Simulation summary

DFT-r2SCAN gives the (100) surface plane of YTiGe in I4/mmm (4.0 Å thin film) a density of states within about 0.2 eV of the Fermi level of 0.637 states/eV per atom, a spin polarisation near the Fermi level of 54.59 % and a largest spin moment on one atom of 1.204 μB.
DFT-HSE06 predicts that the (110) surface plane of Sc4Ni2GaGe4 in C2/m (11.4 Å thin film) (remark: doubtful: it includes the strain energy of another functional's geometry) has a surface energy of 1.79 J/m2.
As measured, FePt (P4/mmm) has an ordered moment of 2.8 μB (for Fe, by neutron diffraction, on a bulk sample). DFT (LDA) predicts that L10 iron platinum in P4/mmm has a density of states within about 0.4 eV of the Fermi level of 0.822 states/eV per atom, a spin polarisation near the Fermi level of -29.77 % and a largest spin moment on one atom of 2.834 μB.
DFT-PBEsol gives a thin film exposing the (010) face of MgPdF4 (approximately 13 Å in thickness, {110}-oriented in the parent tetragonal frame, hydrogen in place of the outermost fluorine) a density of states within about 0.2 eV of the Fermi level of 0.656 states/eV per atom.
DFT-HSE06 predicts that S replacing Se (S_Se) in Pd5InSe in P4/mmm (substituted fraction x = 1/4) has a density of states within about 0.4 eV of the Fermi level of 0.314 states/eV per atom.
LAK predicts that N replacing O (N_O) (site 2 of 2) in a sheet of molybdenum dichloride dioxide (25% N substitution) has a net spin moment of the cell of 1 μB and a largest spin moment on one atom of 0.434 μB.
DFT (LDA) predicts that Bi2TiO5 in Cmc21 has a calculated widest gap near the Fermi level of 2.592 eV and a calculated gap between filled and empty levels of 2.592 eV.
PBEsol+DMFT predicts that Ni2VP3 in Pmc21 has a largest lasting moment of a d shell in the paramagnet of 0.131 μB, a largest instantaneous moment of a d shell of 1.802 μB and a mass enhancement of the quasiparticles of 1.176.